DFT results

| Compound | Space group | Case | Theory | Remark | Result | measured |
|---|---|---|---|---|---|---|
| Zn$_2$Sr | Fd-3m | - | DFT-PBE | - | density 5.218 g/cm³; mean distance to the nearest neighbour 3.075 Å; lattice constant a 8.223 Å; mean distance from the Zn site to its 6 nearest neighbours 2.907 Å | - |
| CeTe$_3$ | - | two-dimensional (2D) nanosheet, both in-plane lattice constants changed by -1% | DFT-PBE | doubtful | density of states within about 0.2 eV of the Fermi level 1.600 states/eV per atom; spin polarisation near the Fermi level 82.02 % | - |
| TiNbO4 | I-4m2 | +0.75% uniaxial strain along [100] | DFT-PBE | - | net magnetic moment 0.11 μB/atom | - |
| Ta2ZnSi | Pmmm | on the lattice of Ta2ZnGe | DFT-PBE | doubtful | mean Fermi velocity 5.335 10⁵ m/s | - |
| alpha-quartz SiO$_2$ | P3$_2$21 | - | PBE0 | - | calculated band gap 8.27 eV | band gap = 8.9 eV (α-quartz) |
| SnGeS2 | P4/mmm | - | DFT-PBE | - | lowest optical phonon at the zone centre (negative if imaginary) -168.5 cm⁻¹ | - |
| HgV2P4O14 | P-1 | - | DFT-PBE | - | density 3.975 g/cm³; mean distance to the nearest neighbour 1.621 Å; lattice constant a 4.856 Å; lattice constant b 7.088 Å; lattice constant c 8.141 Å; mean distance from the Hg site to its 6 nearest neighbours 2.828 Å | a = 4.848, b = 6.892, c = 8.077 Å (single crystal, single-crystal X-ray diffraction, on the paper's own axes) |
| Li$_2$GeMoO$_6$ | R-3 | under an applied pressure of 4 GPa | optB88-vdW | - | hole mass (harmonic mean over directions) 1.920 m_e | - |
| InAu | P4/mmm | uniaxially strained by +1% along [001] | revPBE+D3(BJ) | - | lowest optical phonon at the zone centre (negative if imaginary) 73.26 cm⁻¹ | - |
| Mg6CdZnO8 | C2/m | +2.25% uniaxial strain along [100] | vdW-DF | - | calculated band gap 2.41 eV | - |
| Zn$_2$CdMg$_3$Te$_6$ | P3m1 | - | revPBE | - | calculated band gap 1.18 eV | - |
| AuAlO2 | R-3m | - | DFT (LDA) | - | formation energy -2.24 eV/atom | - |
| Mo$_2$WNbS$_8$ | Pmm2 | uniaxially strained by +1.6% along [100] | rev-vdW-DF2 | - | longest distance from Nb to its first shell of neighbours 2.453 Å; mean transverse strain -0.298 % | - |
| ZnMgO$_2$ | P3m1 | ε$_{biax}$ = +0.5% in the (0001) plane | DFT-PBE | - | lattice constant a 3.316 Å; lattice constant c 5.180 Å; density 4.095 g/cm³; mean distance to the nearest neighbour 2.000 Å; shortest distance from Zn to its first shell of neighbours 2.012 Å; longest distance from Zn to its first shell of neighbours 2.012 Å | - |
| BiSb | Fm-3m | - | DFT-PBEsol | - | formation energy 0.03 eV/atom | - |
| monoclinic BiBaO$_3$ | C2/m | ε$_{biax}$ = +0.5% in the (001) plane | DFT-r2SCAN | - | calculated smallest direct gap 1.239 eV | - |
| SnV$_6$Sb | Pm-3 | ε$_{biax}$ = -2% in the (110) plane | DFT-PBE | - | volume 14.9 Å³/atom | - |
| BaCo2Bi2O | P4/mmm | - | MACE-MPA-0 (machine-learned potential) | - | elastic constant C44 4.61 GPa; Poisson's ratio (Hill average) 0.404; longitudinal speed of sound in a polycrystal 2.945 km/s; transverse speed of sound in a polycrystal 1.185 km/s; elastic Debye temperature 137.1 K | - |
| MnNaCsF$_6$ | F-43m | - | DFT-r2SCAN | - | largest spin moment on one atom 2.777 μB | - |
| TiHfS$_4$ | I-4m2 | ε$_{biax}$ = +1.5% in the (100) plane | LAK | - | volume 23.3 Å³/atom | - |
| PtPb | P63/mmc | - | DFT-PBEsol | - | density of states within about 0.2 eV of the Fermi level 0.472 states/eV per atom; mean Fermi velocity 8.338 10⁵ m/s | - |
| Ge$_3$Si | Cm | +4.5% [001]/[010] shear strain | Tersoff (force field) | - | energy relative to the unstrained cell 9.376 meV/atom; shear stress 3.030 GPa | - |
| Nb2S5 | I4/mmm | - | GFN1-xTB (tight binding) | - | density of states within about 0.2 eV of the Fermi level 0.691 states/eV per atom | - |
| TiS | P-6m2 | - | DFT-PBE | doubtful | density of states within about 0.2 eV of the Fermi level 0.201 states/eV per atom | - |
| Li$_4$AsH | I4$_1$/a | - | DFT-PBEsol | - | lowest optical phonon at the zone centre (negative if imaginary) 70.05 cm⁻¹; mean electronic relative permittivity 7.427; long-wavelength refractive index (mean over directions) 2.725 | - |
| Al4PSbAs2 | I-4 | +0.8% biaxial strain in the (110) plane | GFN1-xTB (tight binding) | - | energy relative to the unstrained cell 1.106 meV/atom; mean in-plane stress, positive in tension 0.989 GPa | - |
| ReMo$_3$S$_8$ | P-6m2 | ε$_{biax}$ = +1.6% in the (0001) plane | GFN1-xTB (tight binding) | doubtful: it relaxed to a cell whose proportions differ from the given one's by over 8% | calculated band gap 0.00 eV | - |
| Au$_2$SiP$_2$ | Cmcm | - | DFT-r2SCAN | doubtful | density of states within about 0.2 eV of the Fermi level 0.285 states/eV per atom | - |
| CuGd$_2$Ge$_2$O$_8$ | Cm | - | PBE+U | - | net magnetic moment 0.00 μB/atom | - |
| LuAgH2F2 | R3m | - | r2SCAN+D4 | - | hole mass (harmonic mean over directions) 0.572 m_e | - |
| AlZnScO$_4$ | R3m | - | DFT-r2SCAN | - | calculated band gap 3.83 eV | - |
| wurtzite AlSb | P6$_3$mc | - | WC | - | lowest optical phonon at the zone centre (negative if imaginary) 45.20 cm⁻¹ | - |